[DFT-PBEsol] CoZr₂ [I4/mcm]: lattice constant a = 6.260 Å, lattice constant c = 5.402 Å [experimental value: a = 6.36, c = 5.514 Å (303 K, powder XRD)]
[r2SCAN+D3] NdFeO3 [Pnma]: volume = 11.8 Å³ per atom [experimental value: volume 11.82 Å³/atom (293 K, diffraction)]
[DFT-r2SCAN] cubic Laves phase Ir₂La: energy of formation = -0.79 eV per atom
[r2SCANh] DyVO4 [I41/amd] (remark: 4f levels left out): calculated band gap = 4.26 eV [experimental value: band gap 3.65 eV (powder, diffuse reflectance)]
[HSEsol] Au₂Zr [I4/mmm]: volume = 18.2 Å³ per atom
[r2SCAN0] SnMgSrSe₄ [Fdd2]: calculated least direct gap = 3.91 eV
[HSEsol] Mo₅Ge₃ [P6₃/mcm]: energy of formation = -0.04 eV per atom
[r2SCAN+D4] frankdicksonite (BaF₂): TO phonon at Γ = 188 cm⁻¹ [experimental value: zone-centre TO phonon 187.5 cm⁻¹ (fluorite, 298 K)]
[PBE+D3] PbLi₂GeS₄ [I4̄2m]: volume = 20.2 Å³ per atom
[optB86b-vdW] CsCl-type CsI [Pm3̄m]: isotropic shear modulus = 8.88 GPa, isotropic Young's modulus = 22.0 GPa, isotropic Poisson's ratio = 0.236, elastic constant C11 = 26.1 GPa, elastic constant C12 = 7.7 GPa, elastic constant C13 = 7.7 GPa [experimental value: shear modulus 7.4 GPa (298 K, Hill average of single-crystal elastic constants, ultrasonic), Young's modulus 18 GPa (cubic, polycrystal, 293 K), Poisson's ratio 0.255 (CsCl type, 286 K, Hill average of single-crystal elastic constants, ultrasonic pulse), C11 24.5 GPa (CsCl type, single crystal, 298 K), C12 6.61 GPa (CsCl type, single crystal, 298 K, adiabatic)]
[r2SCAN+rVV10] hexagonal ErSi₂: volume = 18.3 Å³ per atom
[BEEF-vdW] Ga₃Pr₃Ge₂O₁₀S₃ [P6̄2c]: volume = 16.2 Å³ per atom
[B3LYP] Cs2CdSn3Se8 [P212121] (remark: it relaxed far from the starting structure): calculated band gap = 2.63 eV [experimental value: band gap 2.16 eV (orthorhombic)]
[optB86b-vdW] skutterudite Ru₄CeSb₁₂: net moment = 0.00 μB per atom
[DFT-r2SCAN] sphalerite ZnTe: bulk modulus = 50 GPa [experimental value: bulk modulus 51 GPa (zincblende)]
[r2SCAN+rVV10] alpha-KHF2 [I4/mcm] (remark: without LO-TO splitting): top optical phonon = 1377 cm⁻¹ [experimental value: highest zone-centre phonon 1450 cm⁻¹ (infrared absorption between 90 and 293 K)]